Formula	Space group	Case	Theory	Remark	Maximum zone-center phonon frequency (no LO-TO splitting) [cm⁻¹]	lab value
cubic perovskite BaZrO₃	-	-	PET-OMat-S (machine-learned potential)	without LO-TO splitting	466	highest zone-centre phonon 516 cm⁻¹ (cubic perovskite, single crystal, infrared reflectivity with Kramers-Kronig analysis)
MgIn	P4/mmm	-	GGA-PBE	without LO-TO splitting	186	-
Ta2O5	Cmmm	-2% uniaxial strain along [010]	PET-OMAD-S (machine-learned potential)	without LO-TO splitting	864	-
CaTe	P6₃/mmc	-	GGA-PBEsol	without LO-TO splitting	179	-